1. Li2Al [Cmcm]: r²SCAN average DOS within approximately ±0.2 eV of the Fermi level 0.236 states/eV per atom
2. AgCuIn2S4 [I-42m]: PET-OMat-S (machine-learned potential) enthalpy of formation -0.47 eV per atom
3. Sc4Se3S [Pm-3m]: PET-OMAD-S (machine-learned potential) compression modulus 93 GPa
4. RbCsSc2Se4 [P-6m2]: r²SCAN static k value 13.7
5. Cd3Zn3Se2Te4 [Cm]: HSE theoretical band gap 1.21 eV
6. PbSnSSe [P2/m], +1.6% biaxial strain in the (010) plane, other dimensions held: GGA-PBEsol (remark: without LO-TO splitting) highest-frequency Γ mode without LO–TO splitting 197 1/cm
7. Ag2SeI4 [I4/m]: GFN1-xTB (tight binding) theoretical Eg^dir 2.660 eV
8. β-InSe, -1% uniaxial strain along [1-100]: rVV10 (remark: doubtful: the gap is so narrow that the bands may be crossed or inverted) theoretical Eg^dir 0.034 eV; vs observed: InSe (P63/mmc): band gap 1.34 eV (as the energy of the lowest free exciton, at 17 K, by optical absorption, on a single crystal)
9. MgHfPtZn [F-43m]: revTPSS mean atomic volume 16.5 Å3/atom
10. BiFeO3 [Pm]: r²SCAN (remark: not the ground state) total magnetic moment per atom 1.00 μ_B/atom; vs observed: BiFeO3 (perovskite): saturation moment per atom 0.01 μB (in a saturating field, 5 K, weak ferromagnetism of canted antiferromagnet, epitaxial film, SQUID magnetometry)
11. LaGe5 [Immm], +1.5% biaxial strain in the (100) plane: GGA-PBEsol lowest q = 0 optical phonon frequency ν_opt (minus sign if imaginary) 77.43 1/cm
12. InAlP2 [P-4m2], +1.5% biaxial strain in the (110) plane: DD-RSH-CAM theoretical Eg^dir 2.275 eV; vs observed: In0.5Al0.5P (zincblende random alloy, F-43m): smallest direct gap 2.6 eV (film, low-temperature optical absorption)
13. Ca3Zn2Ga [P4/mmm], +0.5% biaxial strain in the (100) plane: PET-OMAD-S (machine-learned potential) mean atomic volume 23.7 Å3/atom
14. SrPtSO6 [P312]: MACE-MPA-0 (machine-learned potential) (remark: without LO-TO splitting) highest-frequency Γ mode without LO–TO splitting 668 1/cm
15. YZrInAl [P4mm]: r²SCAN+D3(BJ)-ATM average DOS within approximately ±0.2 eV of the Fermi level 0.716 states/eV per atom, ⟨vF⟩ 3.380 10⁵ m/s
16. GaAl4P5 [I-4m2]: PET-OMAD-S+D3(BJ) (machine-learned potential) mean atomic volume 19.9 Å3/atom
17. Ta6PtAg [Pm-3]: PET-OMAD-S (machine-learned potential) compression modulus 206 GPa
18. Sc4Se5S [Pm]: optB88-vdW (remark: doubtful: it includes the strain energy of another functional's geometry) enthalpy of formation -1.83 eV per atom
19. LuPdSn [P-62m]: GGA-PBEsol mass density 10.90 g/cm^3, avg. NN distance rNN 2.820 angstrom, lattice parameter a 7.453 angstrom, c 3.802 angstrom, ⟨d⟩ from the Lu site to its 11 NNs 3.102 angstrom; vs observed: a = 7.513, c = 3.783 Å (Fe2P type)
20. CsIO3 [R3m]: r²SCAN+D3(BJ)-ATM mean atomic volume 20.2 Å3/atom; vs observed: volume 20.37 Å³/atom (296 K, diffraction)
21. K2MgH4 [I4/mmm]: TASK theoretical Eg^dir 6.378 eV
22. cubic BaNbO3: r²SCAN mean atomic volume 13.8 Å3/atom; vs observed: volume 13.18 Å³/atom (diffraction)
23. YLuV2O8 [I-4]: GGA-PBEsol (remark: without LO-TO splitting) highest-frequency Γ mode without LO–TO splitting 830 1/cm
24. MgBeSe2 [P-4m2]: r²SCAN (remark: doubtful) κph ∥ c at 300 K 19.98 W m-1 K-1